| compound | space group | system | functional | remark | result | observed |
|---|---|---|---|---|---|---|
| B2 RuTa | - | - | LAK | without LO-TO splitting | ω_max(Γ) 148 cm^-1 | - |
| PtCo3V2Si2 | Pm | - | PET-OMat-S (machine-learned potential) | - | bulk modulus 170 GPa | - |
| Ca2Cd2SbAsI2 | Fmm2 | +1.2% shear strain between [001] and [100] | DFT-PBE | - | strain energy 0.053 meV/atom; shear stress component 0.052 GPa | - |
| GaAl3O6 | R3 | biaxially strained by +2.4% in the (0001) plane | SevenNet-l3i5 (machine-learned potential) | - | V/N 9 Å³/atom | - |
| ReSTe | R3m | - | r²SCAN+rVV10 | - | mean density of states in a window of roughly ±0.2 eV centred on E_F 0.575 states/eV per atom; ⟨v_F⟩ 4.299 10⁵ m/s | - |
| SrAu5 | P6/mmm | -1.5% [0001] uniaxial strain | PET-OMat-S (machine-learned potential) | - | V/N 22 Å³/atom | unstrained SrAu5 (P6/mmm): volume = 21.10 Å³/atom (diffraction) |
| Si4Ge3Sn | Pm | biaxially strained by -0.75% in the (100) plane | DFT-PBE | - | strain energy 1.459 meV/atom; mean biaxial stress (tension positive) -1.208 GPa | - |
| MgZn3Se4 | P3m1 | - | SevenNet-0 (machine-learned potential) | - | elastic stiffness c44 17.79 GPa | - |